How well do first-principles methods describe C34H20 (C2)?

Volume. Calculations give 10.81 Å³/atom with r2SCAN+rVV10. In the lab it is 11.76 Å³/atom (298 K, diffraction).